* ε-FeSi (space group P213): BLYP isotropic modulus of rigidity 112 GPa, polycrystalline Young's modulus E 276 GPa, effective isotropic Poisson ratio 0.234, elastic stiffness c11 287 GPa, elastic stiffness c12 116 GPa, elastic stiffness c13 116 GPa; vs lab value: shear modulus = 116.5 GPa (ultrasonic interferometry with synchrotron X-rays), Young's modulus = 310 GPa, C11 = 316.7 GPa (single crystal, 300 K), C12 = 112.9 GPa (single crystal, 292.8 K, ultrasonic pulse-echo)
* Ni3Sn-type InSc₃: B3LYP a-axis lattice constant 6.422 Å, unit cell dimension c 5.265 Å; vs lab value: a = 6.421, c = 5.183 Å (D0_19)
* heazlewoodite (nickel subsulfide): MS2 a-axis lattice constant 5.695 Å, unit cell dimension c 7.000 Å; vs lab value: a = 5.73 Å (α (low temperature, hR5))
* barium magnesium fluoride (BaMgF₄) (space group Cmc2₁): HSE06+D3 elastic stiffness c33 103 GPa, elastic stiffness c44 24.2 GPa, elastic stiffness c66 33.5 GPa
* rocksalt indium monotelluride: r2SCAN+rVV10, harmonic (remark: the same as without the splitting, since it is a metal in r²SCAN+rVV10) ω_max(Γ) with LO-TO splitting 87.4 1/cm
* FeB-type titanium monoboride: BLYP mean atomic volume 10.9 Å³/atom; vs lab value: volume = 10.67 Å³/atom (diffraction)
* marokite (Mn₂CaO₄): revPBE+D3 μ_spin(Mn) 3.04 μB; vs lab value: ordered moment = 3.6 μB (orthorhombic, for Mn, 4.2 K)
* AgTlSe₂ (space group P3̄1m): HSE06 enthalpy of formation 0.12 eV atom⁻¹
* seligmannite CuPbAsS₃, on the r2SCAN structure: r2SCAN with independent particles and HSE06's gap (remark: at long wavelengths) RI 2.81, Δn 0.0399
* AlSc₂ (space group P6₃/mmc): rev-vdW-DF2 net magnetic moment μ 0.00 μ_B/atom
* ordered In₀.₅Al₀.₅P (space group I4̄2d): vdW-DF-cx a-axis lattice constant 5.683 Å, unit cell dimension c 11.322 Å
* FeSO4 (space group Pnma): LAK calculated direct band gap 1.25 eV
* triclinic CuWO4 (space group P-1): vdW-DF-cx bulk modulus B 114 GPa; vs lab value: bulk modulus = 139 GPa
* EuMnO3 (space group Pnma): HSE06 elastic stiffness c33 257 GPa, elastic stiffness c44 98.4 GPa, elastic stiffness c66 89.2 GPa
* sulvanite VCu₃S₄: r2SCAN0 (remark: the highest polar mode's) TO phonon frequency at Γ 472 1/cm
* monoclinic thallium gallium diselenide: HSE06 enthalpy of formation -0.68 eV atom⁻¹